First-principles data

compound  symmetry  case  method  volume [Å³ per atom]  experiment
Hg3S2Te  I4/mmm  -  DFT-LDA  22.1  -
B2 YZn  -  -  DFT (r2SCAN)  22.6  volume = 22.90 Å³/atom (diffraction)
ZrNiGe2  Pmn21  -  DFT-LDA  15.4  -
NaVCr3O8  Cm  -  PBE+U  11.2  -
CaZnO2  P-4m2  biaxially strained by +1.5% in the (001) plane  DFT (PBEsol)  12.8  -
SnPbSSe  R3m  -  MACE-MPA-0 (machine-learned potential)  27.6  -
AsSbSTe2  R3m  at 1 GPa  DFT-LDA  25.1  -
SrPbTi2O6  P4/mmm  -  DFT (PBE)  12.3  -
Mg2PBr  R3m  -  vdW-DF-cx  27.9  -
Cs2YAuCl6  Fm-3m  -  DFT (PBE)  31.8  -
wurtzite gallium monoarsenide  -  -  DFT-LDA  22.4  GaAs (F-43m): volume = 22.59 Å³/atom (diffraction)
YSc4N5  R-3m  -  DFT (PBEsol)  11.8  -
B1 lanthanum monophosphide  -  -  DFT (PBE)  27.7  volume = 27.34 Å³/atom (diffraction)
Zr2S3Se  P3m1  -  PBE+D3(BJ)  22.6  -
InAl2N3  Cc  +1.5% biaxial strain in the (010) plane  PET-MAD-S 1.6 (machine-learned potential)  12.1  -
SbFeO3  R3m  -  DFT-LDA  11.2  -
MgCdZnO3  P3m1  -  DFT (PBEsol)  13.2  -
carborundum (SiC)  P3m1  -  DFT-LDA  10.4  SiC (R3m): volume = 10.33 Å³/atom (diffraction)
NiSi2  Fm-3m  -  DFT (r2SCAN)  13.0  volume = 13.17 Å³/atom (diffraction)
B1 aluminium nitride  -  biaxially strained by -2% in the (111) plane  DFT (PBE)  8.1  unstrained AlN (P63mc): volume = 10.43 Å³/atom (diffraction)
Hf2ZrTiO8  Cm  biaxially strained by -3% in the (010) plane  DFT (r2SCAN)  12.9  -
Ga3O4  Fd-3m  +0.8% [001] uniaxial strain  DFT (r2SCAN)  10.9  -
MgZnSe2  R3m  at p = 4.5 GPa  PET-OMAD-S (machine-learned potential)  22.5  -
CoNiPAs  Pmm2  at p = 4 GPa  PET-OMat-S (machine-learned potential)  12.8  -